DFT results

monoclinic BaAgAuGeS$_4$ (C2, #5) | r2SCAN+rVV10 (remark: without LO-TO splitting) | highest optical phonon frequency at Γ: 396 cm-1
Al(OH)2Br·2H2O (C2/c) | r2SCAN+rVV10 (remark: without LO-TO splitting) | highest optical phonon frequency at Γ: 3741 cm-1
trigonal barium manganese niobate (P$\bar{3}$m1, #164) | r2SCAN+U (remark: without LO-TO splitting) | highest optical phonon frequency at Γ: 786 cm-1
CaZn(SO4)2 (C2/m) | DFT (r2SCAN) (remark: has imaginary modes; without LO-TO splitting) | highest optical phonon frequency at Γ: 1240 cm-1
monoclinic CaBiO$_2$Cl (P2$_1$/m, #11) | DFT (r2SCAN) (remark: without LO-TO splitting) | highest optical phonon frequency at Γ: 592 cm-1
K2FeF5·H2O (C2/c) | r2SCAN+U (remark: has imaginary modes; without LO-TO splitting) | highest optical phonon frequency at Γ: 3268 cm-1
τ-Hf$_3$Ni$_{20}$B$_6$ | DFT (r2SCAN) (remark: without LO-TO splitting) | highest optical phonon frequency at Γ: 535 cm-1
B2S2O9 (C2) | r2SCAN+rVV10 (remark: without LO-TO splitting) | highest optical phonon frequency at Γ: 1447 cm-1
cubic CrSbS (P2$_1$3, #198) | DFT (r2SCAN) (remark: without LO-TO splitting) | highest optical phonon frequency at Γ: 310 cm-1
monoclinic BiInS$_3$ (P2$_1$/m, #11) | r2SCAN+rVV10 (remark: without LO-TO splitting) | highest optical phonon frequency at Γ: 309 cm-1
Ba3MgTa2O9 (P-3m1) | DFT (r2SCAN) (remark: without LO-TO splitting) | highest optical phonon frequency at Γ: 812 cm-1
Mn2O(BO3) (P21/c) | r2SCAN+U (remark: without LO-TO splitting) | highest optical phonon frequency at Γ: 1362 cm-1
orthorhombic Bi$_3$B$_5$O$_{12}$ (Pnma, #62) | r2SCAN+rVV10 (remark: without LO-TO splitting) | highest optical phonon frequency at Γ: 1446 cm-1
Na6(PO4)2·H2O (C2/c) | DFT (r2SCAN) (remark: without LO-TO splitting) | highest optical phonon frequency at Γ: 3241 cm-1
trigonal SrRuSbO$_6$ (P312, #149) | DFT (r2SCAN) (remark: without LO-TO splitting) | highest optical phonon frequency at Γ: 674 cm-1
orthorhombic ordered MgSe$_{0.8}$S$_{0.2}$ (Immm, #71) | DFT (r2SCAN) (remark: without LO-TO splitting) | highest optical phonon frequency at Γ: 319 cm-1
MnV3S8 (P63mc) | DFT (r2SCAN) (remark: without LO-TO splitting) | highest optical phonon frequency at Γ: 424 cm-1
hexagonal Nd$_2$OSeF$_2$ (P6$_3$/m, #176) | DFT (r2SCAN) (remark: without LO-TO splitting) | highest optical phonon frequency at Γ: 520 cm-1
olivine lithium iron arsenate | r2SCAN+U (remark: without LO-TO splitting) | highest optical phonon frequency at Γ: 876 cm-1
monoclinic Ag$_2$ZnZr$_2$F$_{14}$ (C2/m, #12) | DFT (r2SCAN) (remark: without LO-TO splitting) | highest optical phonon frequency at Γ: 622 cm-1
tetragonal Zn$_3$CoFe$_8$O$_{16}$ (P$\bar{4}$m2, #115) | r2SCAN+U (remark: without LO-TO splitting) | highest optical phonon frequency at Γ: 663 cm-1
orthorhombic ordered Ba$_{0.25}$Sr$_{0.75}$O (Cmmm, #65) | DFT (r2SCAN) (remark: without LO-TO splitting) | highest optical phonon frequency at Γ: 442 cm-1
orthorhombic PrPtAl (Pnma, #62) | DFT (r2SCAN) (remark: without LO-TO splitting) | highest optical phonon frequency at Γ: 268 cm-1
K3Y(PO4)2 (P-3m1) | DFT (r2SCAN) (remark: has imaginary modes; without LO-TO splitting) | highest optical phonon frequency at Γ: 1188 cm-1
cubic NbVF$_6$ (Fm$\bar{3}$m, #225) | r2SCAN+U (remark: has imaginary modes; without LO-TO splitting) | highest optical phonon frequency at Γ: 603 cm-1
hexagonal gallium oxide (P6$_3$/mmc, #194) | DFT (r2SCAN) (remark: without LO-TO splitting) | highest optical phonon frequency at Γ: 717 cm-1; vs measured: Ga2O3 (monoclinic beta, C2/m): highest zone-centre phonon = 766.7 cm⁻¹ (single crystal, 300 K, Raman scattering)
monoclinic Na$_2$CuV$_2$O$_4$F$_6$·2H$_2$O (P2$_1$/c, #14) | DFT (r2SCAN) (remark: without LO-TO splitting) | highest optical phonon frequency at Γ: 3600 cm-1
rhombohedral BaSn$_4$(PO$_4$)$_6$ (R$\bar{3}$, #148) | DFT (r2SCAN) (remark: without LO-TO splitting) | highest optical phonon frequency at Γ: 1226 cm-1
normal spinel magnesium orthostannate | DFT (r2SCAN) (remark: without LO-TO splitting) | highest optical phonon frequency at Γ: 726 cm-1
NiAl2O4 (Imma) | PBEsol+U (remark: without LO-TO splitting) | highest optical phonon frequency at Γ: 755 cm-1; vs measured: NiAl2O4 (alloy, Fd-3m): highest zone-centre phonon = 748 cm⁻¹ (nanostructure, Raman)
trigonal AgZnGaF$_6$ (P$\bar{3}$1c, #163) | DFT (r2SCAN) (remark: without LO-TO splitting) | highest optical phonon frequency at Γ: 525 cm-1
orthorhombic GaTeCl (Pnnm, #58) | r2SCAN+rVV10 (remark: without LO-TO splitting) | highest optical phonon frequency at Γ: 369 cm-1